Calculated properties

At the LDA level, α-GaAgO2 shows an average volume per atom of 11.5 Å^3/atom. Measurements on GaAgO2 (Pna21) find a volume of 13.59 Å³/atom (293 K, diffraction).
According to BEEF-vdW, ferroelectric NbLiO3 has a polycrystalline shear modulus G of 50.5 GPa, a tensile modulus (isotropic) of 130 GPa, an isotropic Poisson's ratio of 0.288, a stiffness matrix element C11 of 181 GPa, a stiffness matrix element C12 of 63.8 GPa and a stiffness matrix element C13 of 56.2 GPa. Experiment gives it a shear modulus of 68 GPa, a Young's modulus of 170 GPa, a Poisson's ratio of 0.25, a C11 of 203 GPa (single crystal), a C12 of 53 GPa (single crystal) and a C13 of 75 GPa (trigonal, single crystal, 293 K, ultrasonic).
At the PBEsol level, Ba3NiSb2O9 (P63mc) shows an average volume per atom of 13.8 Å^3/atom. Experimentally, it has a volume of 14.15 Å³/atom (diffraction).
At the HSEsol level, AuCl3 (No. 14) shows a calculated bandgap energy of 2.64 eV.
According to rev-vdW-DF2, rock-salt RbBr has an average volume per atom of 40.6 Å^3/atom. When it is measured, the volume is 40.65 Å³/atom (diffraction).
At the r2SCAN0 level, cubic perovskite MnTlCl3 shows a lattice parameter a of 5.025 Å. As measured, it has a = 5.004 Å (G0, cubic perovskite, 300 K).
At the r2SCAN level, triclinic WCuO4 (No. 2) shows an E_form of -1.80 eV per atom. Measurements on it find a formation enthalpy of -1105 kJ/mol (298 K).
At the B3LYP level, Li3NiCoMnO6 (C2) shows an E_form of -1.95 eV per atom.
At the revTPSS level, Tl2Hg3Te4 (C2/c) shows a calculated direct gap Eg^dir of 0.68 eV. Measurements on it find an optical gap of 0.9 eV (at an unstated temperature).
At the r2SCAN+rVV10 level, LaV2Al20 (Fd-3m) shows a speed of sound for longitudinal waves of 7.43 km/s, a transverse acoustic velocity of 4.43 km/s and a characteristic Debye temperature Θ of 573 K. When LaV2Al20 (Fd-3m) is measured, the Debye temperature is 525 K (CeCr2Al20-type cubic, ceramic, calorimetric, heat capacity).
At the PBE level, Heusler SnVFe2 (remark: in its own antiferromagnetic order) shows a magnetic moment of 0.00 μB/atom.
According to PET-OMATPES (a learned potential that was trained on r2SCAN), at its own relaxed structure and not DFT's, La5Ge3 (P63/mcm) has an E_form of -0.83 eV per atom.
According to B3LYP, pyrochlore Zr2La2O7 has a bulk modulus B of 163 GPa. Experiment gives it a bulk modulus of 168 GPa (powder, synchrotron XRD in a diamond anvil cell).
According to LAK, V6BaO11 (No. 194) has a calculated bandgap energy of 0.00 eV.
According to PBEsol, β-GaLiO2 has a bulk modulus B of 90 GPa.
At the SCAN level, rock-salt YbSe (Fm-3m) shows a polycrystalline shear modulus G of 44.7 GPa, a tensile modulus (isotropic) of 107 GPa, an isotropic Poisson's ratio of 0.197, a stiffness matrix element C11 of 155 GPa, a stiffness matrix element C12 of 10.9 GPa and a stiffness matrix element C13 of 10.9 GPa.
According to r2SCAN, CdCl2-type NiI2 (No. 166) has an average volume per atom of 30.9 Å^3/atom.
At the r2SCAN0 level, InNd4SbS9 (No. 96) (remark: 4f levels left out) shows a calculated direct gap Eg^dir of 4.08 eV.
At the BLYP level, GaGd4SbS9 (No. 41) shows a lattice parameter a of 13.885 Å, a cell parameter along the b axis of 14.408 Å and a cell length c of 14.707 Å. In experiments on it, a = 13.573, b = 13.896, c = 14.098 Å (293 K, diffraction, on the paper's own axes).
According to r2SCAN, USi3 (No. 221) has a binding energy per atom relative to free atoms of 5.19 eV per atom.
According to revPBE+D3, thiospinel Rh2CuS4 has a magnetic moment of 0.00 μB/atom.
According to r2SCAN0, A15 AuTi3 has an average volume per atom of 16.3 Å^3/atom. Experiment gives AuTi3 (Pm-3n) a volume of 16.54 Å³/atom (diffraction).
At the CAM-B3LYP level, ZrSe3 (No. 11) (on the r2SCAN+rVV10 structure) shows a calculated direct gap Eg^dir of 4.03 eV.
At the HSE06 level, W5B21 (P63/m) shows a bulk modulus B of 303 GPa.
According to r2SCAN+rVV10, Tl6SeI4 (P4/mnc) has an average volume per atom of 36.7 Å^3/atom. Experiment gives it a volume of 37.04 Å³/atom (diffraction).
At the r2SCAN level, skutterudite IrAs3 shows a binding energy per atom relative to free atoms of 4.43 eV per atom.
At the vdW-DF3-opt2 level, LaPdBi (F-43m) shows a stiffness matrix element C33 of 132 GPa, a stiffness matrix element C44 of 28.8 GPa and a stiffness matrix element C66 of 28.8 GPa.
At the r2SCANh level, Pd2MnSn (Fm-3m) shows an E_form of -0.62 eV per atom.
At the HSE06 level, CdEuGeS4 (No. 40) shows an average volume per atom of 24.7 Å^3/atom.
According to r2SCAN+rVV10, xenotime YPO4 (I41/amd) has an E_form of -3.35 eV per atom.
According to BLYP, In2La2BaSe7 (No. 55) has a lattice parameter a of 12.613 Å, a cell parameter along the b axis of 13.480 Å and a cell length c of 4.302 Å.
According to revPBE+D3, MnGeO3 (No. 61) (remark: D3 may have made this false; in its own antiferromagnetic order) has a magnetic moment of 0.00 μB/atom.